According to HSE06+D3(BJ), a (010) slab of In3PSb2 [Imm2, orthorhombic] (13.4 Å thick film) has a calculated minimum direct band gap of 1.045 eV.
According to rev-vdW-DF2, a two-dimensional structure of HfZrS4 [C2/m, monoclinic] (1-layer slab) has an electron affinity (EA) of 5.54 eV.
At the AM05 level, a (100) slab of CsVAs2Te7 [C2, monoclinic] (15.9 Å thick film) shows a largest local spin magnetic moment μ_spin of 1.749 μ_B.
Measurements on InAs (F-43m) find a surface energy of 0.43 J/m² (single crystal, (110) face, indentation). According to PET-OMat-S (machine-learned potential), a (10-10) slab of WZ indium arsenide (14.9 Å thick film) has a surface energy of 0.39 J/m2.
According to SevenNet-0 (machine-learned potential), SnSiO4 [C222_1, orthorhombic] has a V/N of 17.8 Å3/atom.
According to DFT-LDA, iodine incorporated on the selenium sublattice in MgAl2S2Se2 [R-3m, rhombohedral] (with 12.5% iodine and -2.4% equibiaxial strain parallel to (0001) in the ordered crystal's frame) (remark: doubtful: the moment doesn't fit the electron count, so bands are partly filled on this k-mesh) has a calculated largest energy gap near the Fermi level of 0.531 eV and a calculated occupied-unoccupied gap of 0.000 eV.
According to DFT (PBE), N substituting for C in orthorhombic Co2C [Pnnm] (under +3.6% of biaxial strain in the (001) plane, 12.5% N) (remark: doubtful) has a density of states N(E) averaged over approximately EF ± 0.4 eV of 1.023 states/eV per atom and a spin polarization P close to the Fermi level of -11.45 %.
At the DFT (PBE) level, a (110) slab of schiavinatoite (BNbO4) (8.9 Å thick film) shows a surface energy of 1.21 J/m2.
At the LAK level, a neutral Ti vacancy (14-fold site) in Ti6BSi2 [P-62m] (27-atom cell, from the pure elements) (remark: doubtful: it includes the strain energy of another functional's geometry) shows a defect formation enthalpy ΔHf of 3.98 eV.
At the r2SCAN meta-GGA level, a neutral phosphorus-site vacancy in zuktamrurite (iron diphosphide) (24 atoms per supercell) shows a M_tot per cell of 1 μ_B and a largest local spin magnetic moment μ_spin of 0.358 μ_B.
At the DFT (PBEsol) level, a neutral antimony-site vacancy (site 1 of 4) in Ga3Al2AsSb4 [Imm2, orthorhombic] (50-atom simulation cell, with respect to the elemental phases) shows a defect formation enthalpy ΔHf of 2.85 eV.
At the DFT (PBE) level, a (110) slab of CsRbFCl [P4mm, tetragonal] (12.6 Å thick film) shows a valence band maximum below the vacuum level of 5.79 eV.
At the MS2 level, In2AlAs2Sb [P3m1, trigonal] shows an average electron effective mass of 0.03 m₀.
At the DFT (PBE) level, Nb3Al8 [C2/m] shows an E_form of -0.34 eV/atom.
According to r2SCAN meta-GGA, a (11-20) slab of Ga2NAs [R3m, rhombohedral] (3.6 Å thick film) has a valence band maximum below the vacuum level of 5.67 eV.
According to DFT (PBE), InGa2AlSb4 [Cm] has an E_form of -0.14 eV/atom.
At the PBEsol+D3 level, Li2BaMgP2O8 [P-3, trigonal] shows an E_form of -2.79 eV/atom.
According to DFT (PBE), a (11-20) slab of MgZnO2 [P3m1, trigonal] (9.9 Å thick film) has an electron affinity (EA) of 3.73 eV.
At the MACE-MPA-0 (machine-learned potential) level, a (11-20) slab of GaAlO3 [R3m, rhombohedral] (9.2 Å thick film) shows a surface energy of 1.25 J/m2.
At the DFT (PBE) level, Cu4AgAl [Pm, monoclinic] shows an E_form of -0.04 eV/atom.
At the DFT-LDA level, a (010) slab of InGa2As3 [Imm2, orthorhombic] (12.2 Å thick film) shows an electron affinity (EA) of 4.43 eV.
According to DFT (PBE), a (100) slab of tetragonal perovskite strontium hafnate (5.7 Å thick film) has a valence band maximum below the vacuum level of 5.35 eV.
At the PBE+D3(BJ) level, a neutral selenium-site vacancy in Nb2S3Se [P3m1, trigonal] (24-atom simulation cell, with respect to the elemental phases) shows a defect formation enthalpy ΔHf of 2.17 eV.
At the DFT-LDA level, SnPtS3Se [P3m1, trigonal] (biaxially strained by -0.8% in the ordered crystal's own (0001) plane) shows a calculated largest energy gap near the Fermi level of 0.494 eV and a calculated occupied-unoccupied gap of 0.494 eV.
According to GFN1-xTB (tight binding), SiGe [Pm, monoclinic] has a V/N of 23.1 Å3/atom.
At the DFT (PBE) level, a (110) slab of Pd (palladium) (9.7 Å thick film) shows a density of states N(E) averaged over approximately EF ± 0.2 eV of 2.349 states/eV per atom.
As measured, GaSe (phase not stated) has an electron affinity of 3.35 eV. At the DFT (PBE) level, a (11-20) slab of GaSe (gallium selenide) [P6_3/mmc, hexagonal] (7.7 Å thick film) (remark: doubtful: the cells may differ in a second way, such as a distortion that only some of them made, so their differences needn't come from the stated change) shows an electron affinity (EA) of 4.31 eV.
According to DFT (PBE), a (110) slab of thortveitite-type indium disilicate (5.2 Å thick film) has a mean NN distance of 1.734 angstrom, an extent of the slab's atomic coordinates along the surface normal of 4.226 angstrom and a shortest interatomic distance d_min of 1.646 angstrom.
At the DFT (PBE) level, a (100) slab of Mn2GaSi [Pmn2_1, orthorhombic] (3.8 Å thick film) shows a largest local spin magnetic moment μ_spin of 2.751 μ_B.
According to DFT (PBE), a neutral Mn vacancy in L10 MnPd [P4/mmm] (32-atom cell) has a mean outward displacement of first-shell atoms from the defect site of -0.019 angstrom and a greatest distance moved by any host atom of 0.021 angstrom.
According to r2SCAN meta-GGA, AuCu3Sn4 [P2/m, monoclinic] has a density of states N(E) averaged over approximately EF ± 0.4 eV of 0.324 states/eV per atom.
Experiment gives the (100) surface of Ga2O3 (C2/m) an electron affinity of 4 eV (single crystal, (100) face, photoemission spectroscopy). According to DFT (PBEsol), the (100) surface of beta-Ga2O3 [C2/m] (6.0 Å film) has an electron affinity (EA) of 4.87 eV.